Computed values

Within DFT-PBEsol, ordered CdS0.5Se0.5 in P-4m2 (under biaxial strain of -0.8% in the (001) plane) is found to have a unit-cell parameter a of 4.181 Å, a lattice constant c of 6.030 Å, a ρ of 5.291 g/cc, an average nearest-neighbour interatomic distance of 2.557 Å, a minimum distance from Cd to its nearest neighbors of 2.536 Å and a longest Cd–neighbour distance in the first coordination sphere of 2.620 Å. When unstrained Y (hcp, P63/mmc) is measured, a = 3.65, c = 5.73 Å (298 K) and the density is 4.47 g/cm³ (298 K). Within DFT-PBEsol, hcp Y in P63/mmc (under biaxial strain of +1.5% in the (0001) plane) is found to have a unit-cell parameter a of 3.652 Å, a lattice constant c of 5.550 Å, a ρ of 4.607 g/cc, an average nearest-neighbour interatomic distance of 3.485 Å, a minimum distance from Y to its nearest neighbors of 3.485 Å and a longest Y–neighbour distance in the first coordination sphere of 3.652 Å. As measured, TiSi2 (Fddd) has a = 4.8, b = 8.268, c = 8.552 Å (diffraction, on the paper's own axes). As measured, unstrained TiSi2 (Fddd) has a density of 4.13 g/cm³ (pycnometry). C54 TiSi2 in Fddd (-1% biaxial strain in the (001) plane) was studied in DFT-PBEsol, where its unit-cell parameter a equals 4.714 Å, its length of lattice vector b equals 8.100 Å, its lattice constant c equals 8.517 Å, its ρ equals 4.250 g/cc, its average nearest-neighbour interatomic distance equals 2.519 Å and its minimum distance from Si to its nearest neighbors equals 2.513 Å. ScIn2GaN4 in R-3m was studied in DFT-PBEsol, where its unit-cell parameter a equals 3.193 Å, its lattice constant c equals 30.99 Å, its ρ equals 7.289 g/cc and its average nearest-neighbour interatomic distance equals 2.225 Å. Experimentally, unstrained ZnO (P63mc) has a density of 5.61 g/cm³ (bulk). Experimentally, unstrained ZnO (wurtzite, P63mc) has a = 3.249, c = 5.207 Å (298 K, natural zincite). Within DFT-PBEsol, ZnO (under biaxial strain of +2.25% in the (0001) plane) is found to have a unit-cell parameter a of 3.304 Å, a lattice constant c of 5.089 Å, a ρ of 5.617 g/cc, an average nearest-neighbour interatomic distance of 1.986 Å, a minimum distance from Zn to its nearest neighbors of 1.986 Å and a longest Zn–neighbour distance in the first coordination sphere of 1.992 Å. In experiments on NaInSe2 (CsCl2I type, R-3m) at ambient pressure, a = 3.972, c = 20.89 Å. Within DFT-PBEsol, NaInSe2 in R-3m (P = 2 GPa) is found to have a unit-cell parameter a of 3.926 Å, a lattice constant c of 20.47 Å, a ρ of 5.392 g/cc, an average nearest-neighbour interatomic distance of 2.789 Å, a minimum distance from Na to its nearest neighbors of 2.941 Å and a longest Na–neighbour distance in the first coordination sphere of 2.941 Å. Experimentally, NbRu2Al (Fm-3m) has a = 6.15 Å (295 K, powder X-ray diffraction). NbRu2Al in Fm-3m was studied in DFT-PBEsol, where its unit-cell parameter a equals 6.123 Å, its ρ equals 9.316 g/cc, its average nearest-neighbour interatomic distance equals 2.652 Å, its minimum distance from Nb to its nearest neighbors equals 2.652 Å and its longest Nb–neighbour distance in the first coordination sphere equals 2.652 Å. Experimentally, Al4C3 (R-3m) has a = 3.33, c = 24.94 Å (D71) and a density of 2.99 g/cm³ (theoretical density). Within DFT-PBEsol, rhombohedral Al4C3 is found to have a unit-cell parameter a of 3.339 Å, a lattice constant c of 24.99 Å, a ρ of 2.973 g/cc, an average nearest-neighbour interatomic distance of 1.966 Å, a minimum distance from C to its nearest neighbors of 1.920 Å and a longest C–neighbour distance in the first coordination sphere of 2.170 Å. Measurements on MgSiO3 (akimotoite (ilmenite type), R-3) at ambient pressure find a = 4.736, c = 13.55 Å (298 K). Measurements on MgSiO3 (ilmenite, R-3) at ambient pressure find a density of 3.81 g/cm³. ilmenite-type MgSiO3 (P = 3 GPa) was studied in DFT-PBEsol, where its unit-cell parameter a equals 4.729 Å, its lattice constant c equals 13.49 Å, its ρ equals 3.829 g/cc, its average nearest-neighbour interatomic distance equals 1.810 Å, its minimum distance from Mg to its nearest neighbors equals 1.985 Å and its longest Mg–neighbour distance in the first coordination sphere equals 2.157 Å. Within DFT-PBEsol, AlBNP in P3m1 (-1% uniaxial strain along [11-20]) is found to have a unit-cell parameter a of 3.152 Å, a lattice constant c of 5.310 Å, a ρ of 3.027 g/cc, an average nearest-neighbour interatomic distance of 1.762 Å, a minimum distance from B to its nearest neighbors of 1.593 Å and a longest B–neighbour distance in the first coordination sphere of 1.593 Å. Experiment gives unstrained PbTiO3 (P4mm) a density of 7.9 g/cm³ (single crystal). Experiment gives unstrained PbTiO3 (tetragonal perovskite, P4mm) a = 3.903, c = 4.144 Å (298 K). Within DFT-PBEsol, PbTiO3 in P4mm (under biaxial strain of +2.25% in the (001) plane) is found to have a unit-cell parameter a of 3.958 Å, a lattice constant c of 3.997 Å, a ρ of 8.036 g/cc, an average nearest-neighbour interatomic distance of 2.022 Å, a minimum distance from Ti to its nearest neighbors of 1.787 Å and a longest Ti–neighbour distance in the first coordination sphere of 1.995 Å. Experimentally, Ag2O (Pn-3m) has a = 4.72 Å (cubic, 298 K) and a density of 7.14 g/cm³ (cubic, 289.65 K). cubic Ag2O in Pn-3m was studied in DFT-PBEsol, where its unit-cell parameter a equals 4.704 Å, its ρ equals 7.396 g/cc, its average nearest-neighbour interatomic distance equals 2.037 Å and its average distance from Ag to its 2 nearest neighbors equals 2.037 Å. Experimentally, MoP (P-6m2) has a = 3.23 Å (hP2) and a density of 7.34 g/cm³ (hexagonal, 298 K). MoP in P-6m2 was studied in DFT-PBEsol, where its unit-cell parameter a equals 3.206 Å, its lattice constant c equals 3.173 Å, its ρ equals 7.459 g/cc, its average nearest-neighbour interatomic distance equals 2.438 Å, its minimum distance from Mo to its nearest neighbors equals 2.438 Å and its longest Mo–neighbour distance in the first coordination sphere equals 2.438 Å. In experiments on FeTe2 (Pnnm), a = 5.26 Å (ε, oP6, on the paper's own axes) and the density is 8.094 g/cm³ (300 K). orthorhombic FeTe2 was studied in DFT-PBEsol, where its unit-cell parameter a equals 5.175 Å, its length of lattice vector b equals 6.162 Å, its lattice constant c equals 3.834 Å, its ρ equals 8.451 g/cc and its average nearest-neighbour interatomic distance equals 2.515 Å. In the lab, unstrained CeO2 (cubic, Fm-3m) shows a density of 7.13 g/cm³ (polycrystal, 294 K). In the lab, unstrained CeO2 (fluorite, Fm-3m) shows a = 5.41 Å (X-ray diffraction). Within DFT-PBEsol, fluorite CeO2 (uniaxially strained by -2% along [111]) is found to have a unit-cell parameter a of 5.389 Å, a ρ of 7.307 g/cc, an average nearest-neighbour interatomic distance of 2.297 Å, a minimum distance from Ce to its nearest neighbors of 2.297 Å, a longest Ce–neighbour distance in the first coordination sphere of 2.346 Å and an average transverse strain of 0.753 %. In the lab, ReSi (P213) shows a = 4.775 Å (FeSi type) and a density of 13.04 g/cm³ (X-ray). B20 ReSi was studied in DFT-PBEsol, where its unit-cell parameter a equals 4.764 Å, its ρ equals 13.17 g/cc and its average nearest-neighbour interatomic distance equals 2.398 Å. In the lab, ZrPd2 (I4/mmm) shows a = 3.41 Å (MoSi2 type). Within DFT-PBEsol, ZrPd2 in I4/mmm is found to have a unit-cell parameter a of 3.416 Å, a lattice constant c of 8.612 Å, a ρ of 10.05 g/cc and an average nearest-neighbour interatomic distance of 2.793 Å. Measurements on Mg2SiO4 (Fd-3m) find a = 8.076 Å (γ (spinel), 300 K, X-ray diffraction) and a density of 3.559 g/cm³ (ringwoodite (γ), single crystal). Within DFT-PBEsol, gamma-Mg2SiO4 is found to have a unit-cell parameter a of 8.077 Å, a ρ of 3.547 g/cc and an average nearest-neighbour interatomic distance of 1.785 Å. Experimentally, unstrained Bi2O2Se (I4/mmm) has a = 3.891, c = 12.213 Å (diffraction). Bi2O2Se in I4/mmm (under biaxial strain of +0.75% in the (001) plane) was studied in DFT-PBEsol, where its unit-cell parameter a equals 3.903 Å, its lattice constant c equals 12.08 Å, its ρ equals 9.546 g/cc, its average nearest-neighbour interatomic distance equals 2.512 Å, its minimum distance from Bi to its nearest neighbors equals 2.321 Å and its longest Bi–neighbour distance in the first coordination sphere equals 2.321 Å. Measurements on Nb2AlC (P63/mmc) find a = 3.103, c = 13.83 Å and a density of 6.34 g/cm³ (polycrystal). Within DFT-PBEsol, Nb2AlC MAX phase is found to have a unit-cell parameter a of 3.091 Å, a lattice constant c of 13.84 Å, a ρ of 6.518 g/cc, an average nearest-neighbour interatomic distance of 2.340 Å, a minimum distance from C to its nearest neighbors of 2.169 Å and a longest C–neighbour distance in the first coordination sphere of 2.169 Å. Experiment gives RbI (Fm-3m) a = 7.34 Å (rock-salt, 298 K, powder X-ray diffraction) and a density of 3.585 g/cm³ (single crystal, 220 K). rock-salt RbI in Fm-3m was studied in DFT-PBEsol, where its unit-cell parameter a equals 7.294 Å, its ρ equals 3.635 g/cc, its average nearest-neighbour interatomic distance equals 3.647 Å and its average distance from I to its 6 nearest neighbors equals 3.647 Å. Experiment gives unstrained TiAg (P4/nmm) a = 2.903 Å. B11 TiAg in P4/nmm (+3% biaxial strain in the (001) plane) was studied in DFT-PBEsol, where its unit-cell parameter a equals 2.953 Å, its lattice constant c equals 7.780 Å, its ρ equals 7.621 g/cc, its average nearest-neighbour interatomic distance equals 2.826 Å, its minimum distance from Ag to its nearest neighbors equals 2.876 Å and its longest Ag–neighbour distance in the first coordination sphere equals 2.953 Å. BeHgS2 in R3m was studied in DFT-PBEsol, where its unit-cell parameter a equals 3.725 Å, its lattice constant c equals 19.18 Å, its ρ equals 5.917 g/cc, its average nearest-neighbour interatomic distance equals 2.190 Å, its minimum distance from Be to its nearest neighbors equals 2.038 Å and its longest Be–neighbour distance in the first coordination sphere equals 2.234 Å. Ga2AlN3 in I-4m2 (+1% biaxial strain in the (001) plane) was studied in DFT-PBEsol, where its unit-cell parameter a equals 3.188 Å, its lattice constant c equals 13.20 Å, its ρ equals 5.162 g/cc, its average nearest-neighbour interatomic distance equals 1.927 Å, its minimum distance from Al to its nearest neighbors equals 1.904 Å and its longest Al–neighbour distance in the first coordination sphere equals 1.904 Å. Experimentally, KLaS2 (R-3m) at ambient pressure has a = 4.265, c = 21.929 Å (300 K, diffraction). KLaS2 in R-3m (at 4.5 GPa) was studied in DFT-PBEsol, where its unit-cell parameter a equals 4.145 Å, its lattice constant c equals 20.73 Å, its ρ equals 3.909 g/cc, its average nearest-neighbour interatomic distance equals 2.894 Å, its minimum distance from K to its nearest neighbors equals 3.084 Å and its longest K–neighbour distance in the first coordination sphere equals 3.084 Å. GaBP2 in P3m1 (+3% biaxial strain in the (0001) plane) was studied in DFT-PBEsol, where its unit-cell parameter a equals 3.591 Å, its lattice constant c equals 5.862 Å, its ρ equals 3.613 g/cc, its average nearest-neighbour interatomic distance equals 2.098 Å, its minimum distance from P to its nearest neighbors equals 1.977 Å and its longest P–neighbour distance in the first coordination sphere equals 2.341 Å. Measurements on CuGaSe2 (I-42d) find a = 5.604, c = 11.089 Å (chalcopyrite) and a density of 5.56 g/cm³ (chalcopyrite). chalcopyrite CuGaSe2 was studied in DFT-PBEsol, where its unit-cell parameter a equals 5.576 Å, its lattice constant c equals 11.08 Å, its ρ equals 5.614 g/cc and its average nearest-neighbour interatomic distance equals 2.397 Å. In the lab, LaS (Fm-3m) shows a = 5.84 Å (rock-salt) and a density of 5.75 g/cm³ (cubic). Within DFT-PBEsol, rock-salt LaS in Fm-3m is found to have a unit-cell parameter a of 5.803 Å, a ρ of 5.811 g/cc, an average nearest-neighbour interatomic distance of 2.902 Å and an average distance from La to its 6 nearest neighbors of 2.902 Å. Experimentally, SrGaSnH (P3m1) has a = 4.483, c = 5.191 Å (diffraction). Within DFT-r2SCAN, SrGaSnH in P3m1 is found to have a unit-cell parameter a of 4.449 Å, a lattice constant c of 5.164 Å, a ρ of 5.198 g/cc, an average nearest-neighbour interatomic distance of 2.176 Å, a minimum distance from Sr to its nearest neighbors of 2.594 Å and a longest Sr–neighbour distance in the first coordination sphere of 2.594 Å. Experimentally, Li (Im-3m) has a = 3.51 Å (bcc, 298 K) and a density of 0.53 g/cm³ (bcc, 293 K). Within DFT-PBEsol, body-centered cubic Li is found to have a unit-cell parameter a of 3.434 Å, a ρ of 0.569 g/cc and an average nearest-neighbour interatomic distance of 2.974 Å. When AlN (F-43m) is measured, a = 4.35 Å (zincblende). When AlN (hexagonal, P63mc) is measured, the density is 3.26 g/cm³ (theoretical). Within DFT-PBEsol, zinc blende AlN is found to have a unit-cell parameter a of 4.378 Å, a ρ of 3.245 g/cc, an average nearest-neighbour interatomic distance of 1.896 Å and an average distance from N to its 4 nearest neighbors of 1.896 Å. ordered Mg0.5Zn0.5O in I41/amd was studied in DFT-r2SCAN, where its unit-cell parameter a equals 4.228 Å, its lattice constant c equals 8.517 Å, its ρ equals 5.309 g/cc and its average nearest-neighbour interatomic distance equals 2.096 Å.